DFT results

Q: What does PBE give for Ni4GeSi (P-6m2)?
A: The volume is 11 Å3/atom.

Task: estimate the LDA result for NbNiSi (F4̄3m, no. 216) (at 3 GPa).
Answer: volume 14 Å3/atom

Q: What does PET-OMat-S (machine-learned potential) give for rutile germanium oxide (P4₂/mnm, no. 136) (+2% (001) biaxial strain, out-of-plane dimension fixed)?
A: The strain energy E_s is 8.526 meV atom⁻¹ and the average in-plane stress (tensile positive) is 6.496 GPa.

Q: What does CHGNet 0.3.0 (machine-learned potential) give for ordered HgS₀.₅Se₀.₅ (P4̄m2, no. 115)?
A: The bulk modulus B_0 is 44 GPa.

Task: estimate the RPBE result for Fe₅B₂Si (I4/mcm, no. 140) (uniaxially strained by -0.75% along [001]).
Answer: magnetization M 1.1 μB/atom
In the lab, unstrained Fe5B2Si (tetragonal Cr5B3 type, I4/mcm) shows a saturation moment per atom of 1.133 μB (ceramic, 5 K, SQUID magnetometry).

Q: What does PBE give for rutile iron difluoride (uniaxially strained by +1% along [001])?
A: The largest local magnetic moment (spin contribution) is 3.606 μ_B, the strain energy E_s is 0.278 meV atom⁻¹ and the uniaxial stress σ (positive in tension) is 0.887 GPa.
In the lab, unstrained FeF2 (P42/mnm) shows an ordered moment of 4 μB (for Fe, 23 K).

Q: What does GFN1-xTB (tight binding) give for 4H-Ge (P63/mmc) (+1.5% biaxial strain in the (10-10) plane) (remark: without LO-TO splitting)?
A: The top zone-centre optical mode is 226 cm⁻¹.
In the lab, unstrained Ge (diamond type, Fd-3m) shows a highest zone-centre phonon of 301 cm⁻¹ (Raman scattering).

Q: What does MACE-MPA-0 (machine-learned potential) give for PdAuSn₄Sb₄ (C222, no. 21) (uniaxially strained by +2.4% along [010])?
A: The volume is 26 Å3/atom.

Q: What does PET-OMAD-S (machine-learned potential) give for ordered Sn₀.₃Si₀.₇ (R3m, no. 160) (-3% (0001) biaxial strain, out-of-plane dimension fixed)?
A: The strain energy E_s is 23.16 meV atom⁻¹ and the average in-plane stress (tensile positive) is -5.493 GPa.

Q: What does SevenNet-0 (machine-learned potential) give for SrZrS₂F₂ (P4mm, no. 99)?
A: The lowest zone-center optical phonon frequency (negative if imaginary) is 63.66 cm⁻¹.

Q: What does SevenNet-0 (machine-learned potential) give for Sr₂HfPbO₆ (P4/mmm, no. 123) (remark: without LO-TO splitting)?
A: The top zone-centre optical mode is 740 cm⁻¹.

Task: estimate the r²SCAN result for Nb₂CSi (Pmmn, no. 59).
Answer: calculated bandgap 0.0 eV